MgCdZn2S4 (space group I-4); HSE; calculated E_g^dir 3.23 eV; calculated band gap including spin-orbit coupling 3.20 eV
(10-11) Mg6Al7 surface (space group R-3m, rhombohedral); r²SCAN; surface formation energy 0.83 J/m2
LiSb4Te7 (space group P3m1), start: r²SCAN; G0W0@r2SCAN; Z(E_F) from r2SCAN-based G0W0 0.717; G0W0 band narrowing at the Fermi level (r2SCAN starting point) -2 %; G0W0 occupied bandwidth (r2SCAN starting point) 5.80 eV
HfTe (space group P4/nmm, tetragonal); r2SCAN+rVV10; atomic volume 24.7 Å³/atom
(001) AgGa2AsSe2 surface (space group I-4m2, tetragonal); r2SCAN+rVV10 (remark: may be polar); surface formation energy 1.13 J/m2
(211) HgCd4Te5 surface (space group I-4, tetragonal); r²SCAN; surface formation energy 0.33 J/m2
MnTi2O2(PO4)2 (space group P21/c); r2SCAN+U; thermal-conductivity-weighted median phonon mean free path Λ_50 at 300 K (Boltzmann transport, r2SCAN with Hubbard U) 25.7 nm; r2SCAN+U BTE 4ph share of heat-carrying phonon scattering at T = 300 K 8.9 %
Ti6Al2C (space group P-3m1, trigonal); r²SCAN (remark: the magnetic order is undecided); magnetization M 0.00 μB/atom
(110) Cu2Al2Te3Se surface (space group C2, monoclinic); r²SCAN; surface formation energy 0.41 J/m2
ZrNb5C6 (space group C2/m); r2SCAN with the coupling to phonons; r2SCAN electronic specific heat coefficient γ, including any spin-orbit correction 16.96 mJ/(mol K²)
Na2Nb4O11 (space group R3c, rhombohedral); r2SCANh; atomic volume 12.0 Å³/atom [measured: Na2Nb4O11 (C2/c): volume = 12.01 Å³/atom (diffraction)]
BiAlTeO6 (space group P312, trigonal); DD-RSH-CAM with spin-orbit coupling; calculated E_gap 4.17 eV
(010) Mn2Fe3 surface (space group C2/c, monoclinic); r²SCAN; workfunction 4.05 eV
anti-post-perovskite V3PN, compare: mixture; LDA against the same mixture relaxed again; energy above the competing phase assemblage in the local-density approximation 1 meV/atom
PbZrO4 (space group I4_1/a, tetragonal); r2SCANh; calculated E_gap 2.93 eV
Mg3HgSe4 (space group P-43m, cubic); r2SCAN+rVV10; κ_L along the highest-κ direction at 300 K (r2SCAN, BTE) 3.09 W m-1 K-1
SiS2 (space group Fd-3m); r²SCAN; atomic volume 17.6 Å³/atom [measured: SiS2 (I-42d): volume = 21.34 Å³/atom (diffraction)]
Bi3(TeO6)(BO3) (space group P63); r²SCAN; atomic volume 14.1 Å³/atom [measured: volume = 13.97 Å³/atom (293 K, diffraction)]
Cs5AgTi6Se27 (space group P31c); r2SCAN+rVV10; atomic volume 28.6 Å³/atom [measured: volume = 28.50 Å³/atom (153 K, diffraction)]
Gd4Te7 (space group P2, monoclinic); r2SCAN+rVV10; largest atomic magnetic moment 7.06 μB; saturation magnetization 0.00 T; energy advantage of parallel spin alignment over the best alternative arrangement -3 meV per magnetic atom
ScRe2 (space group Fd-3m, cubic); the Boltzmann equation for a metal (on r2SCAN's electron-phonon coupling, with PBEsol's spin-orbit correction); electron MFP at 300 K (r²SCAN, incl. SOC correction if any) 7.7 nm; phonon-limited electrical resistivity at 300 K (r2SCAN, including any spin-orbit correction) 16.28 μΩ·cm; ρ(300 K) for 8 nm × 8 nm wire (r2SCAN, SOC-corrected where applicable) 30.6 μΩ·cm; Drude relaxation time at 300 K (r2SCAN, with any spin-orbit correction) 11.1 fs; resistivity anisotropy ρ_max/ρ_min 1.00; electrical resistivity due to phonon scattering at 300 K along the least resistive direction 16.28 μΩ·cm
K4HgAs2 (space group R-3m, rhombohedral); r2SCAN with the gap of HSE06, with independent particles; film k at 193 nm 1.45; index of refraction of the film at 193 nm 1.21
(112) gamma-ZrH surface (space group P4_2/mmc, tetragonal); r²SCAN; workfunction 2.90 eV
KNiSbO4 (space group Cm, monoclinic); r2SCAN+U with the gap of HSE06, with independent particles; film k at 193 nm 0.45; index of refraction of the film at 193 nm 2.02
W2N (space group P63/mmc), temperature: 300, grain: 20, mass of: N, mass: 56.0; Boltzmann equation in r2SCAN+rVV10, with N's mass set to 56 (remark: without scattering by electrons; metallic, and in good metals electrons carry most of the heat; the lattice part leaves out scattering by electrons, so may be too high); r2SCAN Boltzmann-transport lattice thermal conductivity κ_lat at 300 K, averaged over x, y and z, with the mass of one element artificially changed 49.94 W m-1 K-1; r2SCAN Boltzmann-transport lattice thermal conductivity κ_l along the best-conducting direction at 300 K after mass substitution on one element 59.28 W m-1 K-1; minimum over directions of the lattice thermal conductivity κ_l at 300 K from r2SCAN Boltzmann transport with mass substitution on one element 31.27 W m-1 K-1; r2SCAN-BTE phonon thermal conductivity anisotropy factor (highest/lowest direction) at 300 K after changing the atomic mass of one element 1.90; isotopically pure average lattice thermal conductivity at 300 K (r2SCAN, BTE, one element's mass changed) 52.56 W m-1 K-1; a-axis lattice thermal conductivity κ_lat at 300 K with mass substitution on one element (r2SCAN, phonon BTE) 59.28 W m-1 K-1
TlSnSe3 (space group P-1); HSE; calculated E_gap 1.27 eV
Aurivillius-phase Sr2Bi4Ti5O18 (space group Aea2, orthorhombic); HSE; ΔE_f -2.52 eV per atom
Y3P2Se (space group P-3m1, trigonal); r²SCAN; atomic volume 23.3 Å³/atom
NdPtI (space group P-3m1), temperature: 300; Boltzmann equation in r2SCAN+rVV10; lattice thermal conductivity (κ_xx + κ_yy + κ_zz)/3 at 300 K (r2SCAN, BTE) 1.30 W m-1 K-1; smallest principal value of the lattice thermal conductivity tensor at 300 K from the Boltzmann transport equation with r²SCAN 0.51 W m-1 K-1; κ_L,max/κ_L,min (r2SCAN+vdW, 300 K) 3.31; mean phonon Γ/ω (r2SCAN+vdW, 300 K) 2.8 %; fraction of the phonon thermal conductivity carried by interband tunneling at 300 K (r2SCAN BTE) 8.00 %
pyrochlore Cd2Ru2O7; r²SCAN; bulk modulus B_0 181 GPa
NaCaYMoO6 (space group P2_1, monoclinic), without spin polarization; r²SCAN; ΔE_f -2.87 eV per atom
W2AlB2 (space group P4/mbm, tetragonal); r²SCAN; absorption length at 30.4 nm (TDDFT) 29.4 nm; absorption length at 58.4 nm (TDDFT) 7.1 nm; 30.4 nm reflectivity calculated with time-dependent DFT 0.20 %; 58.4 nm reflectivity calculated with time-dependent DFT 46.1 %